First-principles data

With hybrid DFT (HSE06), we obtain for BiInS2 (P21/c) a mean atomic volume of 26.2 A^3/atom. With DFT (r2SCAN), we obtain for Li5Hg6Ga (Cmmm) a mean atomic volume of 18.4 A^3/atom. Calculations on Lu16NbV15O64 (I-4m2) with DFT (r2SCAN) yield a mean atomic volume of 12.8 A^3/atom. With r²SCANh, we obtain for Pb8Zr4Ti3SnO24 (I4mm) a mean atomic volume of 13.6 A^3/atom. With r²SCAN+rVV10, we obtain for Pb5Te7 (C2/m) a mean atomic volume of 34.7 A^3/atom. Calculations on Zr8Ti8Sb8O (Cm) (spin-restricted) with DFT (r2SCAN) yield a mean atomic volume of 19.9 A^3/atom. Experimentally, AlN (P63mc) has a volume of 10.43 Å³/atom (diffraction). Calculations on wurtzite AlN with DFT (r2SCAN) yield a mean atomic volume of 10.4 A^3/atom. Calculations on BiSb3Te6 (R3m) with r²SCAN+rVV10 yield a mean atomic volume of 33.6 A^3/atom. Calculations on SrNb15C8 (Cm) with DFT (r2SCAN) yield a mean atomic volume of 14.6 A^3/atom. With DFT (r2SCAN), we obtain for orthorhombic LuAlO3 a mean atomic volume of 9.9 A^3/atom. When LaOF (R-3m) is measured, the volume is 15.96 Å³/atom (diffraction). Calculations on rhombohedral LaOF with hybrid DFT (HSE06) yield a mean atomic volume of 15.9 A^3/atom. In the lab, CuCd2(PO4)2 (P-1) shows a volume of 12.51 Å³/atom (295 K, diffraction). With r²SCAN+U, we obtain for CuCd2(PO4)2 (P-1) a mean atomic volume of 12.6 A^3/atom. With DFT (r2SCAN), we obtain for Ni3AlO6 (R3) a mean atomic volume of 8.9 A^3/atom. Experimentally, Tm3Sb (P42/n) has a volume of 27.97 Å³/atom (273 K, diffraction). Calculations on Tm3Sb (P42/n) with DFT (r2SCAN) yield a mean atomic volume of 28.1 A^3/atom. With DFT (r2SCAN), we obtain for MgPt5As (P4/mmm) a mean atomic volume of 15.9 A^3/atom. Calculations on Ti12Sn3O28(CO4) (C2) with r²SCANh yield a mean atomic volume of 10.3 A^3/atom. With r²SCAN+rVV10, we obtain for Li3Zn2SbO6 (C2/m) a mean atomic volume of 9.5 A^3/atom. With r²SCAN+rVV10, we obtain for LiBaYTe3 (Cmcm) a mean atomic volume of 32.1 A^3/atom. Calculations on Ho3GeSi4 (P-62c) with DFT-PBEsol yield a mean atomic volume of 19.1 A^3/atom. With DFT (r2SCAN), we obtain for Nb2Si (I4/mcm) a mean atomic volume of 16.3 A^3/atom. In the lab, CaGa2Se4 (Fddd) shows a volume of 25.00 Å³/atom (diffraction). With r²SCAN+rVV10, we obtain for CaGa2Se4 (P-3m1) a mean atomic volume of 25.8 A^3/atom. With DFT (r2SCAN), we obtain for Al2GeS (I-42d) a mean atomic volume of 21.9 A^3/atom. Calculations on TaNb6In (R-3m) with DFT (r2SCAN) yield a mean atomic volume of 18.4 A^3/atom. With DFT (r2SCAN), we obtain for MgGaH5 (Pnma) a mean atomic volume of 12.0 A^3/atom. In the lab, VO2 (C2/m) shows a volume of 11.42 Å³/atom (diffraction). Calculations on B-phase VO2 with r²SCANh yield a mean atomic volume of 11.3 A^3/atom. With DFT (r2SCAN), we obtain for CaMgPb (Pnma) a mean atomic volume of 27.6 A^3/atom. With DFT (r2SCAN), we obtain for Cu7AgP16 (P1) a mean atomic volume of 16.3 A^3/atom. With DFT (r2SCAN), we obtain for In28Ga3AsO48 (P-1) a mean atomic volume of 12.8 A^3/atom. Calculations on NaNd3MnTi3O12 (P1) with hybrid DFT (HSE06) yield a mean atomic volume of 11.9 A^3/atom. Calculations on Sc5Ge2 (C2/c) with DFT (r2SCAN) yield a mean atomic volume of 21.8 A^3/atom. With r²SCAN+rVV10, we obtain for NbSe (P63/mmc) a mean atomic volume of 17.7 A^3/atom. With DFT (r2SCAN), we obtain for CaLaAl3O7 (P21) a mean atomic volume of 13.1 A^3/atom.